First-principles data

| Crystal | Symmetry | Case | measured | Theory | Remark | Result |
|---|---|---|---|---|---|---|
| Cu₃Sn | P6₃/mmc | - | Cu3Sn (Cmcm): volume = 14.28 Å³/atom (293 K, diffraction) | PET-OMat-S (machine-learned potential) | - | volume per atom 14.5 Å^3/atom |
| C₆H₈Cl₂N₂Ni | P2/c | - | - | r2SCAN+rVV10 | - | effective mass of electrons 2.20 m₀ |
| RbMgSb | P4/nmm | - | - | TASK | - | effective mass of electrons 0.32 m₀ |
| WCu3 | Fm-3m | -1.2% biaxial strain in the (001) plane | - | PET-OMat-S (machine-learned potential) | - | energy relative to the unstrained structure 0.849 meV atom⁻¹; average in-plane stress (tensile positive) -0.776 GPa |
| Hg₃Zn₃S₂Se₄ | Cm | - | - | HSE06 | - | heat of formation -0.56 eV per atom |
| PdPt₅ | C2/m | P = 7.5 GPa | - | r²SCAN | - | unit-cell edge length a 12.02 Å; b-axis length 2.755 Å; lattice parameter c 5.523 Å; mass per unit volume 20.17 g/cm^3; average nearest-neighbor distance 2.746 Å; minimum first-shell distance around Pt 2.742 Å |
| C7H7IN2S | P-1 | at 2 GPa | - | HSE06+D3 | - | volume per atom 11.1 Å^3/atom |
| Ge₃Sn₄C₃ | R3m | P = 10 GPa | - | r²SCAN | - | unit-cell edge length a 3.212 Å; lattice parameter c 58.02 Å; mass per unit volume 7.002 g/cm^3; average nearest-neighbor distance 2.142 Å; minimum first-shell distance around Sn 2.132 Å; distance from Sn to its farthest first-shell neighbor 3.212 Å |
| Ba₂BiBr | R3̄m | - | - | r²SCAN | - | volume per atom 43.6 Å^3/atom |
| Sr3Al3Si2SbO14 | P321 | -0.75% biaxial strain in the (0001) plane | - | HSE06 | - | volume per atom 12.7 Å^3/atom |
| Al7P6Sb | Cm | at 2 GPa | - | HSE06 | - | calculated smallest valence-to-conduction band gap at the same k-point 1.129 eV |
| TiMn₂Mg | P4/mmm | - | - | PBEsol | doubtful | μ_orb of the most magnetic element 0.015 μ_B |